Calculations on Si3GeO8 (C2/m) with GGA-PBEsol yield a calculated lowest direct bandgap of 3.937 eV.
Calculations on cubic Ba2ZrSnO6 (No. 225) with LDA yield a calculated lowest direct bandgap of 4.508 eV. In the lab, BaZr0.5Sn0.5O3 (alloy, Pm-3m) shows a band gap of 4.2 eV (UV-vis diffuse reflectance at room temperature).
With GW (G0W0@PBE), we obtain for hexagonal MoSeTe (No. 187) (+5.4% shear strain between [11-20] and [1-100]) a calculated lowest direct bandgap of 0.900 eV.
Calculations on rhombohedral GeSi7C8 (No. 160) with GGA-PBE yield a calculated lowest direct bandgap of 2.785 eV.
Calculations on monoclinic GeSi2O6 (No. 5) (-1% uniaxial strain along [001]) with HSE06@PBE yield a calculated lowest direct bandgap of 6.862 eV.
Calculations on orthorhombic Mo2STe3 (No. 44) with AM05 yield a calculated lowest direct bandgap of 0.657 eV.
With PBE+D3(BJ), we obtain for tetragonal CdHgBr2I2 (No. 115) (+1.5% biaxial strain in the (001) plane) a calculated lowest direct bandgap of 1.205 eV.
Calculations on trigonal Ca2PbBr6 (No. 164) with HSE yield a calculated lowest direct bandgap of 4.376 eV.
Calculations on monoclinic ZnSnO3 (No. 13) (-1% biaxial strain in the (001) plane) with HSEsol yield a calculated lowest direct bandgap of 0.805 eV. As measured, unstrained ZnSnO3 (R-3) has a band gap of 3.7 eV (powder, optical absorption).
Calculations on cubic perovskite LaAlO3 with HSEsol yield a calculated lowest direct bandgap of 4.933 eV. Experimentally, LaAlO3 (perovskite, R-3c) has a band gap of 5.6 eV.
With GGA-PBE, we obtain for 21R-SiC a calculated lowest direct bandgap of 2.951 eV. In experiments on SiC (3C, F-43m), the smallest direct gap is 6.0 eV (298 K).
With rSCAN, we obtain for LaLuO3 (P3m1) a calculated lowest direct bandgap of 4.868 eV. In experiments on LaLuO3 (perovskite, Pnma), the optical gap is 5.6 eV.
With LDA, we obtain for monoclinic Cd4GeS6 (No. 9) a calculated lowest direct bandgap of 1.184 eV. Experiment gives it a band gap of 2.52 eV.
Calculations on rhombohedral Bi3AlO6 (No. 146) (+1.5% biaxial strain in the (0001) plane) with PBE0@PBE yield a calculated lowest direct bandgap of 4.176 eV.
Calculations on monoclinic Ge3Si3N8 (No. 9) (+2.4% biaxial strain in the (001) plane) with HSE06@PBE yield a calculated lowest direct bandgap of 4.170 eV.
With GW (G0W0@LDA), we obtain for tetragonal Cs2ClBr (No. 123) (+3.6% biaxial strain in the (001) plane, other dimensions held) a calculated lowest direct bandgap of 6.795 eV.
Calculations on orthorhombic LiBiMoO6 (No. 74) with r²SCAN+rVV10 yield a calculated lowest direct bandgap of 1.991 eV.
With HSE06@PBE, we obtain for rhombohedral InAlO3 (No. 161) (+2% biaxial strain in the (0001) plane) a calculated lowest direct bandgap of 3.803 eV.
With LDA, we obtain for orthorhombic GaB3N2As2 (No. 25) a calculated lowest direct bandgap of 1.129 eV.
Calculations on trigonal SnO2 (No. 154) with HSE03 yield a calculated lowest direct bandgap of 3.103 eV. In the lab, SnO2 (rutile, P42/mnm) shows a band gap of 3.7 eV.
With HSE06@PBE, we obtain for a sheet of WSeTe (+1.2% biaxial strain in its plane) a calculated lowest direct bandgap of 1.639 eV.
Calculations on orthorhombic ZrGe2SiO8 (No. 35) with HSE yield a calculated lowest direct bandgap of 4.123 eV.
Calculations on stishovite (SiO2) (No. 136) (+4.5% uniaxial strain along [110]) with GW (G0W0@PBE) yield a calculated lowest direct bandgap of 7.448 eV. In the lab, unstrained SiO2 (P42/mnm) shows an optical gap of 8.75 eV (single crystal, 290 K, optical absorption threshold).
With GGA-PBEsol, we obtain for rhombohedral Sc2InGaO6 (No. 146) (+1.5% uniaxial strain along [1-100]) a calculated lowest direct bandgap of 3.231 eV.
Calculations on rhombohedral YZnGaO4 (No. 160) (-0.8% biaxial strain in the (10-10) plane) with GGA-PBEsol yield a calculated lowest direct bandgap of 2.513 eV.
Calculations on Y2InAlN4 (P2/m) with GW (G0W0@PBE) yield a calculated lowest direct bandgap of 2.314 eV.
With HSE06@PBE, we obtain for WMoS2Se2 (P3m1) (+2.4% biaxial strain in the (0001) plane) a calculated lowest direct bandgap of 1.842 eV. In experiments on WMoS2Se2 (alloy, P63/mmc), the optical gap is 1.74 eV (nanostructure, UV-Vis absorbance).
Calculations on orthorhombic Ga2AlB2N5 (No. 44) with HSE06@PBE yield a calculated lowest direct bandgap of 4.183 eV.
With HSE06@PBE, we obtain for rhombohedral Zn2Ga3AlO8 (No. 166) (+1.5% biaxial strain in the (0001) plane) a calculated lowest direct bandgap of 4.447 eV.
With GGA-PBE, we obtain for TiGeO4 (P-4m2) (at 2 GPa) a calculated lowest direct bandgap of 2.000 eV.
Calculations on sinoite (Si2N2O) (-2.4% biaxial strain in the (001) plane, other dimensions held) with HSE yield a calculated lowest direct bandgap of 6.980 eV.
Calculations on orthorhombic LiNbO3 (No. 38) with HSE yield a calculated lowest direct bandgap of 4.860 eV. Measurements on LiNbO3 (R3c) find a smallest direct gap of 3.8 eV (single crystal, optical absorption).